Hf₂V₃Co [R3̄m, No. 166], +1% uniaxial strain along [11-20]
functional: DFT-r2SCAN
lattice parameter along the a axis: 5.100 Å
c-axis length: 12.30 Å
theoretical density: 10.16 g/cm^3
mean nearest-neighbour distance: 2.665 Å
smallest first-neighbour distance of vanadium: 2.523 Å
largest V–ligand distance in the first coordination shell: 2.573 Å

SrCdBiF [P4/nmm], +2% uniaxial strain along [110]
functional: DFT-HSE06
lattice parameter along the a axis: 4.557 Å
c-axis length: 9.635 Å
theoretical density: 7.108 g/cm^3
mean nearest-neighbour distance: 2.782 Å
smallest first-neighbour distance of cadmium: 2.990 Å
largest Cd–ligand distance in the first coordination shell: 3.268 Å

Al₂SiTe [I4̄2d, No. 122]
functional: DFT-r2SCAN
lattice parameter along the a axis: 5.958 Å
c-axis length: 11.91 Å
theoretical density: 3.293 g/cm^3
mean nearest-neighbour distance: 2.511 Å

Hf₂TaNbC₄ [I4/mmm, No. 139]
functional: DFT-r2SCAN
lattice parameter along the a axis: 4.553 Å
c-axis length: 9.082 Å
theoretical density: 11.97 g/cm^3
mean nearest-neighbour distance: 2.262 Å

TiCuB [Cmcm, No. 63]
functional: DFT-r2SCAN
lattice parameter along the a axis: 3.252 Å
b lattice parameter: 13.24 Å
c-axis length: 3.007 Å
theoretical density: 6.270 g/cm^3
mean nearest-neighbour distance: 2.116 Å
smallest first-neighbour distance of boron: 1.752 Å

MgAl2TiO6 [R3], -2.4% uniaxial strain along [0001]
functional: DFT-HSE06
lattice parameter along the a axis: 4.933 Å
c-axis length: 12.93 Å
theoretical density: 4.061 g/cm^3
mean nearest-neighbour distance: 1.880 Å
smallest first-neighbour distance of titanium: 1.894 Å
largest Ti–ligand distance in the first coordination shell: 2.024 Å

CuAgGa₂Br₈ [C2, No. 5], at 3 GPa
functional: DFT-r2SCAN
lattice parameter along the a axis: 7.725 Å
c-axis length: 7.834 Å
theoretical density: 4.923 g/cm^3
mean nearest-neighbour distance: 2.362 Å
smallest first-neighbour distance of silver: 2.598 Å
largest Ag–ligand distance in the first coordination shell: 2.626 Å

hexagonal Sb2Te [P-3m1]
functional: r²SCAN+D3(BJ)
lattice parameter along the a axis: 4.308 Å
c-axis length: 17.78 Å
theoretical density: 6.471 g/cm^3
mean nearest-neighbour distance: 2.981 Å
smallest first-neighbour distance of antimony: 2.911 Å
largest Sb–ligand distance in the first coordination shell: 3.165 Å
measured: a = 4.25, c = 17.58 Å

tantalum arsenide (TaAs) [I4₁md, No. 109], +1% uniaxial strain along [001]
functional: DFT-r2SCAN
lattice parameter along the a axis: 3.430 Å
c-axis length: 11.86 Å
theoretical density: 12.18 g/cm^3
mean nearest-neighbour distance: 2.617 Å
smallest first-neighbour distance of tantalum: 2.617 Å
largest Ta–ligand distance in the first coordination shell: 2.619 Å
measured: unstrained TaAs (body-centred tetragonal, I41md): a = 3.437, c = 11.656 Å (earlier structural studies)

Sb₃Te₂ [R3̄m, No. 166]
functional: DFT-r2SCAN
lattice parameter along the a axis: 4.225 Å
c-axis length: 31.42 Å
theoretical density: 6.364 g/cm^3
mean nearest-neighbour distance: 2.994 Å

Si2C3 [I-4m2], at 10 GPa
functional: DFT-r2SCAN
lattice parameter along the a axis: 2.933 Å
c-axis length: 21.08 Å
theoretical density: 3.378 g/cm^3
mean nearest-neighbour distance: 1.793 Å
smallest first-neighbour distance of silicon: 1.830 Å
largest Si–ligand distance in the first coordination shell: 1.838 Å

Ni2Ge3O8 [C2/m]
functional: DFT-HSE06
lattice parameter along the a axis: 9.636 Å
b lattice parameter: 5.693 Å
c-axis length: 4.887 Å
theoretical density: 5.796 g/cm^3
mean nearest-neighbour distance: 1.883 Å
conventional-cell β: 98.03 deg

Mg2GeO4 [Imma], -1% uniaxial strain along [001]
functional: DFT-HSE06
lattice parameter along the a axis: 5.832 Å
b lattice parameter: 11.79 Å
c-axis length: 8.306 Å
theoretical density: 4.308 g/cm^3
mean nearest-neighbour distance: 1.859 Å
smallest first-neighbour distance of magnesium: 2.029 Å
measured: unstrained Mg2GeO4 (olivine, Pnma): density 4.04 g/cm³

SrMg₆In₂ [P4/mmm, No. 123]
functional: DFT-PBEsol
remark: doubtful: the k-mesh, or the interpolation on it, may be too coarse
lattice parameter along the a axis: 4.638 Å
c-axis length: 10.61 Å

Cu₄MnSe₄ [I4̄2m, No. 121]
functional: DFT-r2SCAN
lattice parameter along the a axis: 5.570 Å
c-axis length: 11.25 Å
theoretical density: 5.946 g/cm^3
mean nearest-neighbour distance: 2.416 Å
smallest first-neighbour distance of manganese: 2.468 Å
largest Mn–ligand distance in the first coordination shell: 2.785 Å

BaAl2Se2Te2 [Cccm], -2% uniaxial strain along [100]
functional: DFT-r2SCAN
lattice parameter along the a axis: 6.389 Å
b lattice parameter: 11.99 Å
c-axis length: 11.97 Å
theoretical density: 4.380 g/cm^3
mean nearest-neighbour distance: 2.619 Å
smallest first-neighbour distance of barium: 3.528 Å